| Crystal | Space group | Case | Theory | Remark | Calculated band gap [eV] | lab value |
|---|---|---|---|---|---|---|
| normal spinel MgAl₂O₄ | - | biaxially strained by -2.4% in the (111) plane | HSE06 | - | 7.45 | - |
| AlPSiSe | P3m1 | with the lattice vectors of AlAsSiSe | SCAN+rVV10 | - | 1.02 | - |
| rubidium silver gold selenide RbAgAu₂Se₂ | C2/m | with the lattice vectors of CsAgAu₂Se₂ | optB88-vdW | doubtful: it relaxed to a cell whose proportions differ from the given one's by over 8% | 1.49 | - |
| CuSiO3 | Pmma | -0.5% biaxial strain in the (001) plane | RS-DDH | not the ground state | 4.67 | unstrained CuSiO3 (dehydrated dioptase, R-3): band gap = 3.52 eV (powder, 300 K, UV-VIS reflectance) |
| Mg₂Ti₂Zr intermetallic | I4/mmm | - | r²SCAN | - | 0.00 | - |
| Ti₄NbCo intermetallic | P4/mmm | - | LDA | - | 0.00 | - |
| ErAl₂ intermetallic | P6/mmm | - | HSE06 | - | 0.00 | - |
| Zn₅SSe₄ | I4̄ | - | HISS | - | 3.04 | ZnS0.2Se0.8 (P63mc): band gap = 2.84 eV (nanostructure, UV-vis absorption edge) |